DFT results

La2GeMoO8 [No. 82], (001) plane strained biaxially by +0.8% | DFT (LDA) | calculated smallest direct gap 2.559 eV
InCuCd2S4 [No. 121] | DD-r2SCANH | calculated smallest direct gap 1.547 eV
MgB2GeN4 [No. 121], uniaxial strain ∥ [100]: -1.2% | DFT (r2SCAN) | calculated smallest direct gap 3.713 eV
strontium monotelluride [No. 194] | RS-DDH | calculated smallest direct gap 3.112 eV; vs measured: SrTe (Fm-3m): smallest direct gap = 3.6 eV (optical spectroscopy)
In3GaTe2Se2 [R3m] | r2SCAN+rVV10 | calculated smallest direct gap 0.304 eV
hexagonal digallium trisulfide | GW (G0W0 from PBEsol) | calculated smallest direct gap 3.052 eV; vs measured: Ga2S3 (Cc): band gap = 2.8 eV
Be2SrN2 [No. 140] | LAK | calculated smallest direct gap 2.627 eV
GaInLi2Se4 [No. 82], uniaxial strain ∥ [001]: +2% | rev-vdW-DF2 | calculated smallest direct gap 1.733 eV
InB3N4 [No. 215] | DFT (LDA) | calculated smallest direct gap 3.380 eV
MgZnO2 [P3m1], +2% biaxial strain in the (0001) plane, other dimensions held | hybrid DFT (HSE06) | calculated smallest direct gap 3.259 eV; vs measured: MgZnO2 (alloy, P63mc): band gap = 4.5 eV (film)
In3NaP2Te2 [No. 115] | hybrid DFT (HSE06) | calculated smallest direct gap 1.235 eV
PtSnS2TeSe [No. 12], uniaxial strain ∥ [010]: +1.2% | HSE06+D3(BJ) | calculated smallest direct gap 1.135 eV
In2S3 [R-3c] | hybrid DFT (HSE06) | calculated smallest direct gap 1.626 eV; vs measured: In2S3 (β, I41/amd): smallest direct gap = 2.0 eV (300 K, optical)
Zn2CdMg2Se5 [No. 160], (0001) plane strained biaxially by +1.5% | DD-r2SCANH | calculated smallest direct gap 2.750 eV
gallium(I) chloride [No. 63], uniaxial strain ∥ [001]: -0.8% | B1WC | calculated smallest direct gap 1.371 eV
Al5As3Sb2 [No. 160] | vdW-DF3-opt2 | calculated smallest direct gap 0.555 eV